DFT results

formula	space group	theory	volume [Å³ per atom]	observed
monoclinic C13H16O3	#4	r2SCAN+rVV10	8.5	-
Na2CuCrF7	Pnma	r2SCAN+U	12.4	-
Mg14NbSn	Amm2	r2SCAN	21.9	-
monoclinic SrCCl	#12	r2SCAN	23.7	-
monoclinic K2CrHf2S6	#12	r2SCAN	24.2	-
LaZnSn	P63/mmc	r2SCAN	26.3	-
orthorhombic CdTiO3	#33	r2SCAN	11.0	volume 11.03 Å³/atom (diffraction)
orthorhombic GdMn12	#44	r2SCAN	16.1	GdMn12 (I4/mmm): volume 13.68 Å³/atom (diffraction)
Sc2ZrCo	Imm2	r2SCAN	19.8	-
cubic BaMg3	#225	r2SCAN	30.5	-
tetragonal Ga8Al	#139	r2SCAN	17.9	-
Rb4AgNp3O12	Im-3m	r2SCAN	16.3	-
cubic Y4NiZn	#216	r2SCAN	24.7	-
Y4AgAl	P4/mmm	r2SCAN	27.0	-
Hf8Ni21	P-1	r2SCAN	13.0	-
monoclinic Al4SnSe7	#7	r2SCAN+rVV10	26.4	-
monoclinic YPtAl11	#12	r2SCAN	16.9	-
monoclinic Ni5Pt	#12	r2SCAN	11.5	-
Ti2PdAuAl2	P-6m2	r2SCAN	15.9	-
hexagonal Sc5MgGa3	#193	r2SCAN	20.0	-
TiMo	Cmmm	r2SCAN	15.8	-
tetragonal MoRu4Al3	#123	r2SCAN	13.6	-
tetragonal LaZnGaAl2	#119	r2SCAN	20.4	-
tetragonal CrFe4Pd15	#123	r2SCAN	14.5	-
monoclinic Sr3CuNb2O9	#12	r2SCAN	12.9	-
La5Si3N9	Cmce	r2SCAN	14.4	-
monoclinic Nb2V4Au3C3	#15	r2SCAN	13.2	-
monoclinic MnGa6	#11	r2SCAN	17.5	-
orthorhombic HfTi6Nb	#38	r2SCAN	18.0	-
rhombohedral Pd2PtBi4	#166	r2SCAN	24.3	-
Ag2InSiTe4	Fmm2	r2SCAN+rVV10	31.5	-
orthorhombic HoCoSi	#62	r2SCAN	16.4	-